formula; space group; method; result; measured
kawazulite (Bi2Te2Se); -; r²SCAN with spin-orbit coupling; E_inv (r2SCAN, negative for inverted bands) -0.38 eV; -
Cs3Au3Bi2; R-3m, No. 166; r²SCAN+rVV10; "ρ 7.95 g/cc; cohesive energy Ec 2.81 eV per atom"; -
CaCuO2; P4/mmm; r²SCAN+rVV10; heat of formation -2.06 eV per atom; -
NaLiZn2Bi2; P-3m1, No. 164; DFT (r2SCAN); heat of formation -0.28 eV per atom; -
NiAs-type BaO; P63/mmc; r²SCAN, averaged at 300 K; average hole effective mass 1.22 m0; -
ZrVSi; P4/nmm, No. 129; DFT (r2SCAN); volume 16.3 Å³ per atom; volume 16.41 Å³/atom (diffraction)
BaP4S; P21/m, No. 11; time-dependent LDA; position of the main maximum of −Im(1/ε) in TD-DFT 19.6 eV; -
Pt4CuAl7; P-43m, No. 215; DFT (r2SCAN); magnetic moment per atom 0.00 μ_B/atom; -